Computed values

crystal; space group; case; functional; result; measured
tetragonal tetrapalladium sulfide (001); P-421c; film thickness 5.5 Å; r2SCAN; surface energy σ 1.1 J m⁻²; -
chalcostibite copper antimony disulfide (100); -; film thickness 9.0 Å; HSE06; theoretical bandgap energy 1.0 eV; CuSbS2 (Pnma): optical gap 1.4 eV (taken as an indirect edge, at an unstated temperature, by diffuse reflectance, on a powder)